r2SCAN predicts that the (110) surface of ZnIr2S4 (Fd-3m) (remark: may be polar) has a γ$_{surf}$ of 1.24 J m⁻².

r2SCAN gives Ruddlesden-Popper Sr$_2$HfO$_4$ a bulk modulus of 133 GPa.

the study of adsorption in HSE06 (starting from r2SCAN+rVV10's structures) predicts that W$_{10}$Se$_{19}$(010) (Imm2) (slab: large) has a ΔE$_{ads}$(CO) at the HSE06 level of -0.59 eV.

r2SCAN gives CaGaAlSi (Cmcm) a volume of 20.1 Å³ per atom.

r2SCAN predicts that Rb$_2$Mg$_3$Mo$_6$O$_{16}$ (P6$_3$/mmc) has a volume of 13.0 Å³ per atom.

r2SCAN+rVV10 gives the (0001) surface of FrNb3O6 (R-3) a γ$_{surf}$ of 0.40 J m⁻².

r2SCAN predicts that CoNiSi$_4$ (P4/mmm) has a shear modulus of elasticity of 89 GPa and a Young's modulus (Y) of 230 GPa.

r2SCAN gives MnNi (Imma) a volume of 12.4 Å³ per atom. When MnNi (P4/mmm) is measured, the volume is 11.89 Å³/atom (diffraction).

optB86b-vdW gives GaF$_3$ (R$\bar{3}$c) a ΔE$_f$ of -2.70 eV atom⁻¹. When it is measured, the formation enthalpy is -1164 kJ/mol.

r2SCAN predicts that CaO$_2$ (C2/c) has a volume of 12.7 Å³ per atom.

the study of a defect in HSE06 (on r2SCAN's structures) predicts that a H self-interstitial (H$_\text{i}$) in Al$_2$N$_3$H$_3$ (Cmc2$_1$) has a HSE06 donor ionization energy of 1.26 eV, a HSE06 defect acceptor level above the VBM of 3.65 eV and a deepest defect level from the nearest band edge (HSE06) of 1.26 eV.

r2SCAN predicts that NaTaSe$_2$(10$\bar{1}$2) (P6$_3$/mmc) has a γ$_{surf}$ of 0.63 J m⁻².

PBEsol gives Sc$_2$SiSb (Cmcm) a volume of 20.9 Å³ per atom.

r2SCAN predicts that Ni2Pt3Ag2 (I4/mmm) has a bulk modulus of 181 GPa.

r2SCAN predicts that HfV$_{11}$O$_{18}$ (P1) has a bulk modulus of 216 GPa.

HSE06 predicts that MgZr$_2$O$_5$ (Cmcm) has a magnetization M of 0.00 μ_B/atom.

r2SCAN gives ordered Ba$_{0.5}$Sr$_{0.5}$O$_2$ (C2/m) a shear modulus of elasticity of 26 GPa and a Young's modulus (Y) of 67 GPa.

the study of a defect (r2SCAN, against HSE06's band edges, with one trapped carrier's self-interaction removed) predicts that interstitial H in NaGaGeO4 (R3) has an E$_{form}$ (mid-gap Fermi level, growth conditions favoring the defect) of 0.04 eV.

r2SCAN+U predicts that Mn$_{11}$As$_2$O$_{16}$ (C2/m) has a ρ$_{calc}$ of 4.90 g/cm3 and a formation energy with respect to competing phases of 65 meV per atom.

r2SCAN predicts that NaNb4C2N3 (R-3m) has a ΔE$_f$ of -0.87 eV atom⁻¹.

r2SCAN predicts that Si$_{12}$O$_{23}$ (P2) has a shear modulus of elasticity of 30 GPa and a Young's modulus (Y) of 67 GPa.

HSE06 gives Sc2V6O9 (C2/m) a ΔE$_f$ of -2.82 eV atom⁻¹.

r2SCAN gives Hf$_5$N$_4$Te$_3$ (P$\bar{6}$m2) a volume of 17.5 Å³ per atom.

r2SCAN predicts that Hf5Tl2B8 (P-6m2) has a volume of 12.7 Å³ per atom.

r2SCAN gives the (111) surface of BaSr2Al2N4 (Pnna) a γ$_{surf}$ of 1.00 J m⁻².

r2SCAN predicts that Mn$_3$Pd$_5$CuPb (P4/mmm) has a magnetization M of 0.01 μ_B/atom.

r2SCAN gives Zr4TiCN4 (I4/m) a calculated E$_{gap}$ of 0.00 eV.

r2SCAN+rVV10 gives As4CaGeNaSn3 (R-3m) a ΔE$_f$ of -0.44 eV atom⁻¹.

r2SCAN gives MgIn$_5$Nb$_6$O$_{24}$ (P$\bar{1}$) (remark: the magnetic order is undecided) a largest atomic magnetic moment of 0.74 μB, a saturation magnetisation μ_0M_s of 0.03 T and an energy by which FM order is favored over the best competing order of 0.0 meV per magnetic atom.

HSE06 predicts that Al$_5$Si$_4$C$_4$N$_5$ (Cmc2$_1$) has a calculated minimum vertical gap between the valence and conduction bands of 3.93 eV.

HSE06 predicts that Al$_2$GeSe (Pna2$_1$) has a ΔE$_f$ of -0.42 eV atom⁻¹.

r2SCAN predicts that BaCe$_2$O$_4$(131) (Cmcm) has a γ$_{surf}$ of 0.78 J m⁻².